Computed values

formula	space group	system	measured	functional	formation energy from the elements [eV per atom]
MgAgGe	F-43m	no spin	-	PBE	-0.1
Na(PF$_6$)Ar	F$\bar{4}$3m	-	-	PBE	-2.3
LaLuN$_2$	R$\bar{3}$m	-	-	HSEsol	-1.6
Ir3Se2Br5	P-1	-	-	r2SCAN+D4	-0.3
NaNiCo$_2$O$_6$	C2/m	-	-	r2SCAN+U	-1.1
beta-Li3PO4	Pmn21	-	formation enthalpy -2096 kJ/mol (powder, 298.15 K, evaluated thermochemical data)	r2SCAN	-2.6
Cs$_3$SrBr$_5$	C2/c	-	-	r2SCAN+rVV10	-2.2
CoVO$_4$	Pnc2	-	-	r2SCAN	-2.0
PtS$_2$ (platinum disulphide)	Fd$\bar{3}$m	-	PtS2 (P-3m1): formation enthalpy -26.4 kcal/mol (298 K)	r2SCAN+rVV10	-0.4
LiYTe2	P-3m1	-	-	r2SCAN	-1.5
YPt$_2$Si	Cmcm	-	-	r2SCAN	-1.2
HoTaOsIr	F$\bar{4}$3m	-	-	PBE	-0.3
La2CrO2Br4	P-1	-	-	r2SCAN+U	-2.5
WICl$_2$	Cmcm	-	-	r2SCAN+U+rVV10	-0.7
Y4PtGa12	Im-3m	-	-	r2SCAN	-0.7
Zr$_4$Ti$_3$Cu$_6$	R$\bar{3}$m	-	-	r2SCAN	-0.1
BaUAu$_4$	P6/mmm	-	-	PBE	-0.5
BaSn$_3$S$_4$	R3m	-	-	r2SCAN+rVV10	-1.0
ScCoAl2	Cmcm	-	-	r2SCAN	-0.5
Ra4SnSe2	I41/amd	-	-	r2SCAN	-1.5
LiNi$_2$SbO$_6$	R3	-	-	r2SCAN	-1.4
Ag$_2$RuO$_4$	Fd$\bar{3}$m	-	-	r2SCAN	-0.6
Ni4PtO6	P2/m	-	-	r2SCAN+rVV10	-0.9
Be2P3O6F7	I212121	-	-	r2SCAN+rVV10	-2.8